Calculated properties

vdW-DF2 predicts that In8Pb2AsP3 in Pm, no. 6 has a density of states within about 0.4 eV of the Fermi level of 0.429 states/eV per atom.

PBEsol gives BaCaGeS4 in P21/m a hole mass (harmonic mean over directions) of 0.635 m_e.

r2SCAN gives Cu4Zn3 in Immm, no. 71 (at 5 GPa) a longest distance from Zn to its first shell of neighbours of 2.655 Å and a change in volume of -3.304 %.

MACE-MPA-0 (machine-learned potential) predicts that MgYNi2 in P6_3/mmc, no. 194 has an energy of formation of -0.29 eV per atom.

HSE06 predicts that ilmenite-type CoTiO3 (remark: not the ground state) has a calculated smallest direct gap of 3.511 eV and a largest spin moment on one atom of 2.684 μB. In the lab, CoTiO3 (R-3) shows an ordered moment of 3.08 μB (for Co, at 1.5 K, by neutron diffraction, on a powder).

HSE06+BSE predicts that zircon-type LuVO4 (-3% biaxial strain in the (001) plane) (remark: doubtful) has a binding energy of the lowest direct exciton of 0.925 eV and a refractive index at 589 nm with excitons of 2.208.

r2SCAN gives In3Ga3N3PAs2 in P1, no. 1 a lattice constant a of 6.245 Å, a lattice constant b of 6.427 Å, a lattice constant c of 6.428 Å, a density of 5.769 g/cm³, a mean distance to the nearest neighbour of 2.170 Å and a shortest distance from N to its first shell of neighbours of 1.951 Å.

WC gives CdCuGe2P3As in P1 a density of states within about 0.2 eV of the Fermi level of 0.490 states/eV per atom.